monoclinic scandium titanium carbide (Sc₄Ti₉C₁₁) in C2/m / r²SCAN / volume: 11.8 Å³/atom
tetragonal manganese titanium nitride (Mn₆Ti₂N₇) in P4/mmm, neutral missing N atom, nitrogen chemical potential at its upper limit / r²SCAN / defect formation energy: 1.02 eV
orthorhombic La₄O₄SeS₂ in Amm2, (100) face / HSE06, as a correction to r2SCAN+rVV10 (remark: a learned potential puts a cut that couldn't be used 0.10 J/m² lower) / ionisation energy by HSE06: 5.29 eV / electron affinity by HSE06 at the most stable face: 2.12 eV
monoclinic MgBaLiSiN₃ in C2/m / DD-r2SCANH with spin-orbit coupling / excess of the least direct gap over the band gap by DD-r2SCANH: 0.14 eV
ferroelectric Al₂BaO₄ / r²SCAN / volume: 14.9 Å³/atom; vs experiment: volume 14.95 Å³/atom (diffraction)
tetragonal ThBi₂O₄Te in P4/mmm, (102) face / r2SCAN+rVV10 / surface energy: 0.74 J/m2
half-Heusler TiCoSb in F-43m / r2SCAN+rVV10 / bulk modulus: 159 GPa
Ti2Nb3O7(PO4)3 in P2/c / r²SCAN / bulk modulus: 117 GPa
monoclinic yttrium tungsten oxide (Y₂WO₆) in C2/c / r²SCAN / energy of formation: -3.31 eV/atom; vs experiment: Y2WO6 (P2/c): formation enthalpy -3.373 eV/atom
Cs4Sb4TeSe4S3 in P-1, Sn on Sb's site / r2SCAN+rVV10, against HSE06's band edges / defect's acceptor level, above the valence-band top: 0.92 eV / defect's deepest level, from the nearer band edge: 0.92 eV
monoclinic TaMgYSrO₆ in Pc / r²SCAN / density: 6.49 g/cm³ / energy above competing phases: 24 meV/atom / cohesive energy: 6.66 eV/atom
monoclinic intermetallic IrPd₈Au₃Sn₁₂ in P2/m / r²SCAN / density: 10.25 g/cm³ / energy above competing phases: 14 meV/atom / cohesive energy: 4.10 eV/atom / states at Fermi level: 0.39 per eV per atom
trigonal zinc selenide (ZnSe) in P-3m1 / r²SCAN / volume: 34.1 Å³/atom; vs experiment: ZnSe (F-43m): volume 22.55 Å³/atom (diffraction)
triclinic ordered Sr₀.₅Ca₀.₅SO₄ in P-1, (110) face / r²SCAN / surface energy: 0.38 J/m2
K2Au in P63/mmc, (11-23) surface / r2SCAN+rVV10 / surface energy: 0.10 J/m2
tetragonal Zn₅OS₄ in I-4 / r²SCAN / bulk modulus: 87 GPa
Zn2Be3Te5 in Cmc21, interstitial H / the study of a defect in HSE06 (with r2SCAN's lattice and size correction) / defect's donor level by HSE06, below the conduction-band bottom: 2.02 eV / defect's acceptor level by HSE06, above the valence-band top: 0.51 eV / defect's deepest level by HSE06, from the nearer band edge: 0.51 eV / formation energy of interstitial H⁺ at the valence-band top, from H2 gas, by HSE06: 1.55 eV
cubic tantalum technetium germanide (TaTc₂₄Ge₄) in I-43m, nonmagnetic calculation / r²SCAN / volume: 14.6 Å³/atom
TlLa3Hf5Se3S10 in C2/m / r²SCAN / net moment: 0.00 μB/atom
A15 SnTa₃ / r²SCAN / calculated band gap: 0.00 eV; vs experiment: band gap 0 eV (A15, a metal, no gap)
AgCuZnSnTe4 in I-4 / HSE / calculated band gap: 0.43 eV
TlSmSe2 in R-3m / r²SCAN / bulk modulus: 42 GPa
HfTi3S6 in R-3 / r2SCAN+rVV10 / shear modulus: 62 GPa / Young's modulus: 150 GPa
orthorhombic copper indium selenide (CuInSe₂) in Cmmm / r2SCAN+rVV10 / energy of formation: -0.47 eV/atom; vs experiment: CuInSe2 (I-42d): formation enthalpy -200 kJ/mol
monoclinic calcium cadmium oxide (Ca₂CdO₃) in C2/c / r²SCAN / volume: 13.5 Å³/atom
Zr2ON2 in C2/m / DD-r2SCANH with spin-orbit coupling / calculated band gap: 3.05 eV
tetragonal cadmium arsenide (CdAs₂) in I4₁22 / HSE06+D3 / net moment: 0.00 μB/atom
spinel In₂MnO₄ / r2SCAN+U / largest atomic moment: 4.15 μB / magnetisation: 0.00 T / lead of parallel spins over the best other order: -11 meV per magnetic atom
trigonal gallium aluminum antimonide (Ga₄Al₅Sb₉) in P3m1 / r2SCAN+rVV10 / calculated band gap: 0.79 eV
tetragonal Bi₂Ge₂O₇ in I-42d / r²SCAN / density: 8.46 g/cm³ / energy above competing phases: 88 meV/atom / cohesive energy: 4.47 eV/atom
cubic titanium rhenium platinum nitride (Ti₁₃Re₃Pt₁₆N₆) in Pm-3m, (111) face / r²SCAN / surface energy: 2.30 J/m2
trigonal magnesium hafnium tin iodide (Mg₃HfSn₄I₁₈) in P3 / HSE / energy of formation: -0.86 eV/atom